| formula | space group | system | method | remark | result | experiment |
|---|---|---|---|---|---|---|
| orthorhombic AuTi2Zr2 | #65 | - | SOGGA | - | volume 18.7 Å³/atom | - |
| Co4PtRh3 | R3m | at 2.5 GPa | r2SCAN | - | change in volume -1.154 % | - |
| monoclinic C8H8Br4 | #14 | at a pressure of 0.5 GPa | HSE06+D3(BJ) | - | volume 12.6 Å³/atom | C8H8Br4 (P21/c) at ambient pressure: volume 13.40 Å³/atom (173 K, diffraction) |
| monoclinic Ag3K2CsC6 | #12 | - | HSE06 | doubtful | electron effective mass 0.75 m_e | - |